NiPd (R-3m, rhombohedral)
functional: PBEsol
volume: 12.7 Å³ per atom

F2H2LiLu (R3m, rhombohedral)
functional: PBE+D3(BJ)
remark: doubtful
electron effective mass: 3.06 electron masses

FeMn2O6V (P4/mmm, tetragonal)
functional: MACE-MPA-0 (machine-learned potential)
volume: 11.4 Å³ per atom

LiScTe4 (P21/c, monoclinic)
functional: PBEsol
lattice constant a: 6.922 Å
lattice constant b: 6.970 Å
lattice constant c: 6.956 Å
density: 5.564 g/cm³
mean distance to the nearest neighbour: 2.818 Å
β of the conventional cell: 90.39 °

Ge3Hf3N8 (R3, rhombohedral)
functional: PBEsol
volume: 13.3 Å³ per atom

CuAu-ordered AlAs2Ga (P-4m2, tetragonal), -2% biaxial strain in the (001) plane
functional: PBE
lattice constant a: 3.981 Å
lattice constant c: 5.834 Å
density: 4.428 g/cm³
mean distance to the nearest neighbour: 2.466 Å
shortest distance from Ga to its first shell of neighbours: 2.472 Å
longest distance from Ga to its first shell of neighbours: 2.472 Å

Bi2SeTe (P3m1, trigonal), +2.25% biaxial strain in the (0001) plane, other dimensions held
functional: PBE+D3(BJ)
energy relative to the unstrained cell: 9.166 meV/atom
mean in-plane stress, positive in tension: 2.127 GPa

Hf2GeSiO8 (Cmm2), +1.8% shear strain between [001] and [100]
functional: r2SCAN
hole mass (harmonic mean over directions): 2.028 m_e
energy relative to the unstrained cell: 1.359 meV/atom
shear stress: 2.312 GPa

bunsenite (NiO)
functional: LDA
remark: not the ground state
density of states within about 0.4 eV of the Fermi level: 1.270 states/eV per atom
spin polarisation near the Fermi level: -26.42 %
largest spin moment on one atom: 0.443 μB
measured: ordered moment = 1.77 μB (rocksalt (cubic), antiferromagnetic, for Ni)

TiNbCo4 (R-3m)
functional: PET-OMat-S (machine-learned potential)
shear modulus (Hill average): 103.0 GPa
Young's modulus (Hill average): 262.5 GPa
elastic constant C11: 339.7 GPa
elastic constant C12: 124.6 GPa
elastic constant C13: 116.3 GPa
elastic constant C33: 350.0 GPa

V4MoCAs4 (P3m1)
functional: PBEsol
density of states within about 0.2 eV of the Fermi level: 0.479 states/eV per atom

half-Heusler NiSbSc
functional: PET-OMat-S (machine-learned potential)
lowest optical phonon at the zone centre (negative if imaginary): 195.8 cm⁻¹